Within optB88-vdW, cubic Na₂SrCdCl₆ [Fm3̄m] is found to have an atomic volume of 31.5 A^3/atom. orthorhombic SrGa₂Se₂Te₂ [Cccm] was studied in DFT (PBEsol), where its CBM effective mass equals 0.31 m_e. ZrPdPt7 [Fmm2] was studied in AM05 (remark: doubtful: it includes the strain energy of another functional's geometry), where its formation energy from the elements equals -0.50 eV per atom. Within DFT (r2SCAN), MgHfN2 [R-3m] (-0.5% uniaxial strain along [0001]) is found to have a ⟨ε⊥⟩ of 0.061 %. Within optB86b-vdW, tetragonal Mo₃Au₂ [I4/mmm] is found to have an atomic volume of 16.4 A^3/atom. Within DFT (PBEsol), Ga4AsPSb2 [I-4] is found to have a lowest q = 0 optical phonon frequency ν_opt (minus sign if imaginary) of 63.10 cm^-1. Within DD-RSH-CAM, Au2Al2SeS3 [Pm] is found to have a theoretical electronic band gap of 3.10 eV. Be2Zn3Se4Te [R3m] was studied in DFT (PBEsol), where its reciprocal of the direction-averaged inverse hole effective mass equals 0.326 m_e, its G_Hill equals 33.79 GPa, its aggregate Young's modulus Y (VRH) equals 86.64 GPa, its elastic stiffness coefficient c11 equals 116.3 GPa and its elastic stiffness coefficient c12 equals 43.04 GPa. Within DFT (PBEsol), monoclinic Li₂Pb₂S₃ [C2/m] (remark: without LO-TO splitting) is found to have a highest optical phonon frequency at Γ of 405 cm^-1. Within DFT (PBEsol), rhombohedral YSc₅AlN₇ [R3m] (-1% uniaxial strain along [1-100]) is found to have a lowest q = 0 optical phonon frequency ν_opt (minus sign if imaginary) of 86.78 cm^-1. Within DFT (PBEsol), tetragonal Hf₃Pd [P4/mmm] is found to have a formation energy from the elements of -0.37 eV per atom. Within HISS+SOC, tetragonal LiSrP [P4/nmm] is found to have a lowest q = 0 optical phonon frequency ν_opt (minus sign if imaginary) of 103.0 cm^-1. Within PET-OMat-S (machine-learned potential), tetragonal ScNbMoGa [P4mm] is found to have a lowest q = 0 optical phonon frequency ν_opt (minus sign if imaginary) of 125.5 cm^-1. Mn10PbSi [C2/m] was studied in DFT (PBEsol) (remark: doubtful; without LO-TO splitting), where its highest optical phonon frequency at Γ equals 333 cm^-1. rhombohedral ordered Si₂.₅GeSn₀.₅C [R3m] was studied in DFT (r2SCAN), where its formation energy from the elements equals 0.47 eV per atom. Nb2MoAu [P4/mmm] was studied in hybrid DFT (HSE06) (remark: without LO-TO splitting), where its highest optical phonon frequency at Γ equals 253 cm^-1. Within DFT (PBEsol), monoclinic GePb₂Te₃ [C2/m] (on the lattice of GeSn2Te3) is found to have a mean nearest-neighbor separation of 3.046 Å and an average Pb-site bond length (6 nearest neighbors) of 3.152 Å. hexagonal PdSn [P6₃/mmc] was studied in SOGGA (remark: without LO-TO splitting), where its highest optical phonon frequency at Γ equals 227 cm^-1. Within DFT (PBEsol), trigonal SnSi₅ [P3m1] (remark: without LO-TO splitting) is found to have a highest optical phonon frequency at Γ of 482 cm^-1. rhombohedral ordered In₀.₅GaAl₀.₅O₃ [R3̄] (-0.75% biaxial strain in the (0001) plane) was studied in DFT (PBEsol), where its εs equals 13.2. monoclinic CoIrSb₂Te₂ [P2₁] was studied in DFT (PBEsol), where its formation energy from the elements equals -0.33 eV per atom. Within DFT (LDA), triclinic CsMgBeF₅ [P1] is found to have a theoretical electronic band gap of 5.94 eV. Within hybrid DFT (HSE06), Zr3N2 [R-3m] (remark: without LO-TO splitting) is found to have a highest optical phonon frequency at Γ of 500 cm^-1. Ga3C [R-3m] was studied in PET-OMat-S (machine-learned potential), where its K0 equals 69 GPa. Within DFT (r2SCAN), Ba2YO3F [P4/nmm] is found to have a CBM effective mass of 0.69 m_e. tetragonal Sr₂SbBr [P4/mmm] was studied in SOGGA, where its theoretical electronic band gap equals 0.00 eV. orthorhombic Cu₂GeSSe₂ [Cmc2₁] was studied in HLE16 (remark: doubtful), where its reciprocal of the direction-averaged inverse hole effective mass equals 1.310 m_e. LiZrPdAl [F-43m] was studied in DFT (PBEsol), where its K0 equals 123 GPa. tetragonal Ge₂CSi₅ [I4̄] was studied in DFT (r2SCAN), where its atomic volume equals 17.6 A^3/atom. Within PET-OMAD-S (machine-learned potential), AlN [P42/mnm] is found to have an atomic volume of 10.9 A^3/atom. In experiments on AlN (P63mc), the volume is 10.43 Å³/atom (diffraction). Within HSEsol, tetragonal Pt₂Cu₅Ni [I4/mmm] (+2% biaxial strain in the (100) plane, other dimensions held) (remark: doubtful: the average over energy may be far from the value at the Fermi level itself, and can even change the other way) is found to have a N(E) within ~0.2 eV of EF of 0.356 states/eV per atom. tetragonal BeAg₂GeS₄ [I4̄2m] (on the lattice of BeAg2SnS4) was studied in PET-OMAD-S (machine-learned potential), where its lowest q = 0 optical phonon frequency ν_opt (minus sign if imaginary) equals 57.77 cm^-1.